We ran HSE06@PBE on a (110) slab of HP3-silicon(IV) sulfide (film thickness 8.0 Å) and found that its calculated min. direct gap is 3.482 eV.
When the (100) surface of AlGaN2 (space group P-4m2) (7.9 Å film) is calculated with r²SCAN+D3(BJ), the calculated min. direct gap is 2.624 eV.
When a (001) slab of reidite (zirconium(IV) silicate) (film thickness 8.0 Å) is calculated with HSE06@PBE, the calculated min. direct gap is 6.171 eV.
We ran HSE06 hybrid DFT on a (112̄0) slab of GaIn₂PAs₂ (space group #156) (film thickness 8.4 Å) and found that its calculated min. direct gap is 1.673 eV.
We ran HSE06@PBE on the (11-20) surface of Cd2MgS3 (space group P3m1) (4.1 Å film) and found that its calculated min. direct gap is 3.488 eV.
When the (110) surface of zinc-blende CdS (space group F-43m) (6.2 Å film) is calculated with PBE0@PBE, the calculated min. direct gap is 3.434 eV. In experiments on bulk CdS (cubic, F-43m), the band gap is 2.41 eV.
When a (112̄0) slab of Ga₃In₂PAs₄ (space group #160) (film thickness 6.1 Å) is calculated with HSE06+D3(BJ), the calculated min. direct gap is 1.265 eV.
We ran HSE06@PBE on a (010) slab of ordered In₀.₅Ga₀.₅N (space group #26) (film thickness 17.7 Å) and found that its calculated min. direct gap is 1.276 eV. Experiment gives In0.5Ga0.5N (alloy, wurtzite, P63mc) a band gap of 1.75 eV (film, 295 K, optical absorption).
When 4H-carborundum is calculated with HSE06 hybrid DFT, the calculated min. direct gap is 4.443 eV. Measurements on SiC (cubic, F-43m) find a smallest direct gap of 6.0 eV (300 K).
When Sn₄TeS₃Se₄ (space group #156) is calculated with r²SCAN+D3(BJ), the calculated min. direct gap is 1.031 eV.
When a sheet of GaIn₂Se₃ (space group #8) (1 monolayer) is calculated with PBE+D3(BJ), the calculated min. direct gap is 1.726 eV.
When a (100) slab of α-potassium acid fluoride (film thickness 5.6 Å) is calculated with DFT-LDA, the calculated min. direct gap is 6.986 eV.